First-principles data

Formula  Space group  Functional  Remark  Highest zone-center phonon frequency [cm⁻¹]  experiment
orthorhombic SnS  Pnma  r2SCAN+rVV10  without LO-TO splitting  285  -
lithium silver fluoride LiAgF4  C2/c  HSE06  without LO-TO splitting  599  -
sodium platinum sulfide NaPt2S3  R-3m  r2SCAN+rVV10  without LO-TO splitting  358  -
potassium bismuth scandium oxide KBi2ScO6  R3  r2SCAN  without LO-TO splitting  689  -
thallium zirconium chloride Tl2ZrCl6  P21/c  r2SCAN+rVV10  without LO-TO splitting  333  -
RaHfSeS2  I4/mcm  r2SCAN+rVV10  without LO-TO splitting  407  -
Li5NCl2  R-3m  r2SCAN  without LO-TO splitting  660  -
CsBiGe2O6  Pm  r2SCAN  without LO-TO splitting  892  -
thallium rhenium oxide TlReO4  P21  r2SCAN  without LO-TO splitting  996  -
ThOBr2  P21/m  r2SCAN  without LO-TO splitting  496  -
K2SrCl4  I-42d  r2SCAN+rVV10  without LO-TO splitting  208  -
ZrSiO4  I41/amd  r2SCAN  without LO-TO splitting  1011  highest zone-centre phonon = 1008 cm⁻¹ (zircon, tetragonal, Raman spectroscopy)